Simulation summary

Formula & Symmetry & Method & Remark & Net magnetic moment [μB/atom] & measured \\
\hline
Cu3 O5 W1 & #38 & r2SCAN+U & - & 0.00 & - \\
Ag1 Hf1 Sn2 & #123 & r2SCAN & - & 0.00 & - \\
B1 Ni1 Pd8 & #12 & PBEsol & the magnetic order is undecided & 0.00 & - \\
Fe4 O12 V3 & #148 & r2SCAN+U & - & 0.00 & - \\
C2 Co1 Ni1 Pr2 & #141 & r2SCAN & 4f moments left out & 0.15 & - \\
B4 Hf1 V1 & #55 & r2SCAN & - & 0.00 & - \\
ordered Hg0.6Cd0.4Te & #154 & r2SCAN+rVV10 & - & 0.00 & - \\
S2 Sb2 Se1 Te1 Tl2 & #2 & vdW-DF-cx & - & 0.00 & - \\
Ag2 Cr1 Si1 & #99 & r2SCAN & - & 0.06 & - \\
Zn2PdIrS5 & Pm & r2SCAN+rVV10 & - & 0.00 & - \\
Sr3MgGeP4 & P-42m & r2SCAN & - & 0.00 & - \\
CoTi2WN5 & C2/m & r2SCAN & - & 0.00 & - \\
Mo2 O5 Zn1 & #8 & r2SCAN & the magnetic order is undecided & 0.03 & - \\
Co1 Li1 O4 P1 & #9 & HSE06 & - & 0.00 & Co1 Li1 O4 P1 (olivine, orthorhombic, Pnma): saturation moment per atom 0.5143 μB (along b, pulsed-field magnetization) \\
BaSrIn2Se5 & Pbca & r2SCAN & - & 0.00 & - \\
Mo1 Nb1 Ti2 & #71 & r2SCAN & - & 0.00 & - \\